Calculated properties

r2SCAN+U run on CoCrO(PO4) (Pnma, No. 62) finished: maximum altermagnetic splitting ΔE_max = 0.15 eV, average AM spin splitting = 0.016 eV, stabilization energy of the best altermagnetic state over the best non-altermagnetic state = 0.7 meV per magnetic atom
r2SCAN+rVV10 run on Rb2PtI5 (P4/mmm, No. 123) finished: net magnetic moment μ = 0.00 Bohr magnetons per atom
r2SCAN run on Ba2Cu8S7 (I-4m2, No. 119) finished: average volume per atom = 17.8 Å³ per atom
r2SCAN run on MnCoRhAs (F-43m, No. 216) finished: mass per unit volume = 9.14 g cm⁻³, energy of cohesion = 4.35 eV per atom, density of states at the Fermi energy = 0.254 per eV per atom
r2SCAN run on Rb4Cu2Mg5S8 (P-42m, No. 111) finished: mass per unit volume = 3.06 g cm⁻³, energy relative to competing phases = 29 meV per atom, energy of cohesion = 3.62 eV per atom
r2SCAN run on ScAl3O6 (R3, No. 146) finished: net magnetic moment μ = 0.00 Bohr magnetons per atom
HSE06 run on NaO3 (Imm2) finished: average volume per atom = 13.6 Å³ per atom; vs observed: volume 13.33 Å³/atom (diffraction)
r2SCAN run on Ta4CoSi (I422, No. 97) finished: E_f = -0.43 eV per atom
r2SCAN run on PbAlO3 (R3, No. 146) finished: shear elastic modulus = 84 GPa, modulus of elasticity = 214 GPa
r2SCAN+rVV10 run on TlHg2AsBr2 (I-42d, No. 122) finished: net magnetic moment μ = 0.00 Bohr magnetons per atom
r2SCAN run on Th3NbAlSn4 (Cmcm, No. 63) finished: E_f = -0.48 eV per atom
r2SCAN+U run on Zn3V4(PO4)6 (P-1, No. 2) finished: mass per unit volume = 3.95 g cm⁻³, energy relative to competing phases = -4 meV per atom